First-principles data

With PET-MAD-S 1.6 (machine-learned potential), we obtain for Re3N (P-6m2, no. 187) an E_form of -0.12 eV per atom.
Calculations on ordered Zr0.5Ti0.5MoN (Pm, no. 6) with GGA-PBEsol yield an E_form of -0.97 eV per atom.
With SG4, we obtain for Cd3Hg3Se2Te4 (C222, no. 21) an incompressibility of 44 GPa.
Calculations on tetragonal SrHfO3 (I4/mcm) (+1.5% biaxial strain in the (110) plane, other dimensions held) with HSE06 hybrid DFT yield a theoretical minimum direct energy gap of 5.548 eV. In experiments on SrHfO3 (Pnma), the band gap is 6.1 eV (film, spectroscopic ellipsometry).
Calculations on CoNiCu10 (C2/m, no. 12) with DFT-LDA yield a cell volume per atom of 10.6 Å³/atom.
Calculations on WP4 (C2/c, no. 15) with TM yield a DOS within ~0.2 eV of E_F of 0.099 states/eV per atom.
Calculations on TaNi6Sn (P4/mmm, no. 123) (+2% biaxial strain in the (110) plane) with r2SCAN meta-GGA (remark: without LO-TO splitting) yield an ω_max(Γ) of 252 cm⁻¹.
With r2SCAN meta-GGA, we obtain for NaRhSe2 (R-3m, no. 166) (on the lattice of NaRhS2) a nearest-neighbor distance averaged over all atoms of 2.534 Å and an avg. NN distance at the Se site (3 neighbors) of 2.455 Å.